First-principles data

Calculations on LaGe2Al2 [I4/mmm] with HISS yield a calculated band gap of 0.00 eV. In experiments on LaGe2Al2 (P-3m1), the band gap is 0 eV (a metal, no gap). With PBEsol, we obtain for zinc-blende magnesium selenide [F-43m] (+1.5% isotropic strain within the (001) plane) a calculated smallest direct gap of 2.420 eV. When unstrained MgSe (zinc blende, F-43m) is measured, the band gap is 4.05 eV (300 K). With r2SCAN+SOC, we obtain for ordered AlSb0.75As0.25 [R-3m] (under an applied pressure of 3 GPa) a volume of 21.3 Å³/atom. With rMS-RPBEl, we obtain for La3Cu [P4/mmm] a calculated band gap of 0.00 eV. With LDA, we obtain for ZrSc2Al9 [P-3m1] an energy of formation of -0.51 eV/atom. With r2SCAN, we obtain for CoNi2Ga3 [P4/mmm] (under an applied pressure of 6 GPa) (remark: without LO-TO splitting) a top optical phonon of 254 cm-1. With r2SCAN, we obtain for Ir2CoAl3 [P4/mmm] a net moment of 0.07 μB/atom. Calculations on Sr2AsCl [R-3m] with PBEsol+D3 yield a bulk modulus of 33 GPa.